Simulation summary

compound  symmetry  case  theory  remark  result  experiment
AsBrCd2  P-6m2, #187  -  r2SCAN  -  density of states within about 0.2 eV of the Fermi level 0.184 states/eV per atom; mean Fermi velocity 4.050 10⁵ m/s  -
BaHf2O6Sr  P4/mmm, #123  (110) plane strained biaxially by +1.6%  PBEsol  -  mean in-plane stress, positive in tension 5.158 GPa  -
Ge5N8Si  Cc, #9  biaxially strained by -2.4% in the (001) plane, cell otherwise fixed  PBE  doubtful  hole mass (harmonic mean over directions) 1.723 m_e  -
rock-salt ScN  Fm-3m  +2.4% biaxial strain in the (001) plane  PET-MAD-S 1.6 (machine-learned potential)  -  volume 11.7 Å³ per atom  unstrained ScN (Fm-3m): volume 11.46 Å³/atom (diffraction)